Simulation summary

Calculations on Dy$_6$WO$_{12}$ [R-3] with HSE06 (remark: 4f levels left out) yield a calculated lowest direct bandgap of 4.53 eV.
With HSE06, we obtain for strontium tellurate [Pbcn] an atomic volume of 15 Å3/atom. In the lab, it shows a volume of 15.40 Å³/atom (295 K, diffraction).
With r²SCANh, we obtain for PbCu7In8S16 [I-4] a density ρ of 4.84 g cm⁻³ and a ΔE vs. competing phases of 73 meV atom⁻¹.
Calculations on TiTaSi [Fddd] with r2SCAN yield a mean energy for a set of vacant lattice sites of 3.04 eV.
Calculations on iron dissolved at low concentration in NiIr$_3$ [I4/mmm] with r2SCAN yield an E$_{sol}$(Fe) of -0.44 eV, a dissolution energy of iron at saturation of 0.13 eV and a Fe solute misfit volume ΔV of 1.1 Å3.
With r²SCAN+rVV10, we obtain for SbSiTe3 [#148] an interlayer slip barrier per unit area of 1.60 meV Å⁻² and an energy barrier for interlayer sliding at the more resistant gap if two exist of 1.60 meV Å⁻².
With r2SCAN, we obtain for ZrReFe [Amm2] a calculated band gap E$_g$ of 0.0 eV.
With r2SCAN, we obtain for a neutral Cu vacancy in Cu9Ag [Pmmm] a change in total cell magnetization due to one vacancy of 0.00 μ_B.